DFT results

B2 ScAg (Pm-3m) by CHGNet 0.3.0 (machine-learned potential) -> average volume per atom 20.4 A^3/atom; vs experiment: volume = 19.86 Å³/atom (diffraction)